NaAu(CN3S2)2·3H2O (P-1): theory against experiment

Volume
- calculated, r²SCAN+rVV10: 13.08 Å³/atom
- lab: 13.53 Å³/atom (90 K, diffraction)